First-principles data

- ScTlS<sub>2</sub> (space group P6<sub>3</sub>/mmc): r2SCANh theoretical band gap 1.65 eV [experiment: band gap = 1.51 eV (optical)]
- PtRbO<sub>6</sub>Cl (space group P312), uniaxially strained by -1% along [0001]: AM05 theoretical band gap 1.70 eV
- AuTa<sub>2</sub> (space group P4/nmm): HISS+SOC theoretical band gap 0.00 eV
- Ga<sub>2</sub>InN<sub>3</sub> (space group Imm2): PBEsol theoretical band gap 0.69 eV
- sodium tetrachlorozincate (space group Cmmm): DD-RSH-CAM theoretical band gap 8.08 eV
- Pb<sub>4</sub>CGe<sub>3</sub> (space group P-4m2), (001)-plane biaxial strain: -3%: LAK theoretical band gap 0.00 eV
- NaScS<sub>2</sub> (space group R-3m), in the ScCuS<sub>2</sub> lattice: HISS+SOC theoretical band gap 3.76 eV
- RuSrP (space group P4/nmm), (001)-plane biaxial strain: -0.8%: HSE06 theoretical band gap 0.00 eV
- SrRbSb (space group P4/nmm): r2SCAN theoretical band gap 1.65 eV
- calcium sulphide (space group P6<sub>3</sub>/mmc), uniaxially strained by +1% along [11-20]: DD-PBE0 theoretical band gap 3.98 eV [experiment: unstrained CaS (Fm-3m): band gap = 4.41 eV]
- GaZn<sub>2</sub>Y<sub>3</sub> (space group P4/mmm): HSE06 theoretical band gap 0.00 eV
- GaAuTiSc (space group P4mm), in the ScTiIrGa lattice: HSE06 theoretical band gap 0.00 eV
- Pd3Cu (space group Pm-3m): HISS theoretical band gap 0.00 eV
- chalcopyrite magnesium silicon arsenide (space group I-42d), (001)-plane biaxial strain: +1.5%: B3PW91 theoretical band gap 2.15 eV [experiment: unstrained MgSiAs2 (I-42d): band gap = 1.83 eV]
- copper(I) aluminate (space group C2/m): mBJ theoretical band gap 2.15 eV
- TiNi2Al3 (space group P-3m1): PBEsol theoretical band gap 0.00 eV
- hexagonal boron nitride, uniaxially strained by +3.6% along [1-100]: HSE06 theoretical band gap 5.24 eV [experiment: unstrained BN (hexagonal, P63/mmc): band gap = 6.0 eV (direct)]
- SnNi<sub>6</sub>Sb (space group P-6m2): WC theoretical band gap 0.00 eV
- LaSrO<sub>4</sub> (space group Cm): PBEsol+SOC (remark: doubtful: a missing or small moment may come from starting with too little spin, or none) theoretical band gap 0.00 eV
- CdZr<sub>2</sub> (space group I4/mmm): r2SCAN+SOC theoretical band gap 0.00 eV
- Ca<sub>6</sub>SeS<sub>5</sub> (space group C2/m): r2SCAN+D3(BJ)-ATM theoretical band gap 2.69 eV
- Ga<sub>2</sub>SrSe<sub>2</sub>Te<sub>2</sub> (space group Cccm): PBE0 theoretical band gap 2.58 eV
- In<sub>4</sub>N<sub>2</sub>PAs (space group I-4), (001)-plane biaxial strain: -1.5%: HSE06 theoretical band gap 0.49 eV
- TaW2N3 (space group R32), on the lattice of TaNb2N3: LDA theoretical band gap 0.00 eV
- In<sub>5</sub>P<sub>4</sub>Sb (space group Imm2): HISS+SOC theoretical band gap 1.01 eV
- ZnRbSb (space group P6<sub>3</sub>/mmc), in the KZnSb lattice: PBEsol theoretical band gap 0.71 eV
- Sn2PtSSe5 (space group P3m1), at 4 GPa: r2SCAN+rVV10 (remark: doubtful: the gap is so narrow that the bands may be crossed or inverted) theoretical band gap 0.03 eV
- ruthenium copper platinum oxide Ru2CuPtO8 (space group Immm, no. 71): HSE06 theoretical band gap 0.00 eV
- Lu<sub>4</sub>PbBaO<sub>8</sub> (space group Amm2): PBEsol theoretical band gap 2.57 eV
- TeBr<sub>3</sub> (space group Cm): r2SCAN theoretical band gap 2.40 eV
- Zn<sub>3</sub>Mg<sub>2</sub>Se<sub>3</sub>S<sub>2</sub> (space group Cm): r2SCAN theoretical band gap 2.58 eV
- magnesium carbodiimide (space group R-3m), external pressure of 4 GPa: GLLB-SC theoretical band gap 6.09 eV